Calculated properties

CaSn(BO3)2 [R-3]
functional: hybrid DFT (HSE06)
computed least direct gap: 6.24 eV

Cd3ZnSe4 [No. 215]
functional: r2SCAN+rVV10
computed least direct gap: 1.17 eV

matlockite-type BaClF [P4/nmm]
functional: hybrid DFT (HSE06)
computed least direct gap: 6.83 eV
computed band gap with spin-orbit coupling: 6.78 eV

Cs3AuPb4 [No. 59]
functional: hybrid DFT (HSE06)
computed least direct gap: 1.18 eV
computed band gap with spin-orbit coupling: 0.89 eV

LiTaO2 [P63/mmc]
functional: hybrid DFT (HSE06)
computed least direct gap: 2.71 eV

BaCa2MgSi2O8 [No. 147]
functional: hybrid DFT (HSE06)
computed least direct gap: 7.06 eV

NaSi [No. 15]
functional: hybrid DFT (HSE06)
computed least direct gap: 1.77 eV

Sr2BeN2 [I4/mmm]
functional: hybrid DFT (HSE06)
computed least direct gap: 1.83 eV
computed band gap with spin-orbit coupling: 1.79 eV

KNa3Al4Si4O16 [P21]
functional: hybrid DFT (HSE06)
computed least direct gap: 6.55 eV

ScAlTe3 [No. 40]
functional: hybrid DFT (HSE06)
computed least direct gap: 1.39 eV
computed band gap with spin-orbit coupling: 1.18 eV

CuIn3Sb2Te2 [P-4m2]
functional: hybrid DFT (HSE06)
computed least direct gap: 0.49 eV

NbV3O8 [No. 8]
functional: hybrid DFT (HSE06)
computed least direct gap: 1.71 eV

CaCuSF [No. 129]
functional: hybrid DFT (HSE06)
computed least direct gap: 2.98 eV

MgCdZn2Se4 [No. 82]
functional: hybrid DFT (HSE06)
computed least direct gap: 2.42 eV

Rb2LiVS4 [No. 70]
functional: hybrid DFT (HSE06)
computed least direct gap: 2.58 eV
computed band gap with spin-orbit coupling: 2.58 eV

CaAl2O4 [No. 4]
functional: hybrid DFT (HSE06)
computed least direct gap: 6.12 eV

SiI2Cl [No. 12]
functional: hybrid DFT (HSE06)
computed least direct gap: 4.35 eV

delafossite CuGaO2 [No. 166]
functional: hybrid DFT (HSE06)
computed least direct gap: 3.82 eV
computed band gap with spin-orbit coupling: 2.45 eV
measured: band gap 2.55 eV (powder, optical absorption); CuGaO2 (Pna21): band gap 1.47 eV (powder, diffuse reflectance absorption edge)

Ba3Y2O6 [No. 139]
functional: hybrid DFT (HSE06)
computed least direct gap: 3.99 eV

CsSbO3 [No. 148]
functional: hybrid DFT (HSE06)
computed least direct gap: 4.59 eV

AlSiTe [No. 166]
functional: hybrid DFT (HSE06)
computed least direct gap: 1.88 eV
computed band gap with spin-orbit coupling: 1.40 eV

Mg2C [Fm-3m]
functional: hybrid DFT (HSE06)
computed least direct gap: 2.31 eV

BaZnOSe [P63mc]
functional: hybrid DFT (HSE06)
computed least direct gap: 3.14 eV

K2MgSiSe4 [No. 5]
functional: HSEsol
computed least direct gap: 3.42 eV
computed band gap with spin-orbit coupling: 3.41 eV
density: 3.11 g/cm³
energy above competing phases: 20 meV/atom

Cu2CdSiSe4 [No. 31]
functional: hybrid DFT (HSE06)
computed least direct gap: 1.58 eV
computed band gap with spin-orbit coupling: 1.53 eV

NaSrAs [No. 189]
functional: hybrid DFT (HSE06)
computed least direct gap: 1.54 eV
density: 3.79 g/cm³
energy above competing phases: -71 meV/atom

Rb2K2OI2 [No. 139]
functional: hybrid DFT (HSE06)
computed least direct gap: 2.44 eV

Ag2PdP2O7 [C2/c]
functional: hybrid DFT (HSE06)
computed least direct gap: 3.34 eV

BaErCuSe3 [No. 63]
functional: hybrid DFT (HSE06)
remark: 4f levels left out
computed least direct gap: 2.09 eV

anti-K2NiF4-type Sr4Sb2O
functional: r2SCAN0
computed least direct gap: 2.54 eV
computed band gap with spin-orbit coupling: 2.20 eV
density: 4.76 g/cm³
energy above competing phases: -76 meV/atom

Sr2CeMnO6 [No. 14]
functional: r2SCAN+U
computed least direct gap: 2.63 eV

AlTiNbO6 [Pc]
functional: hybrid DFT (HSE06)
computed least direct gap: 3.78 eV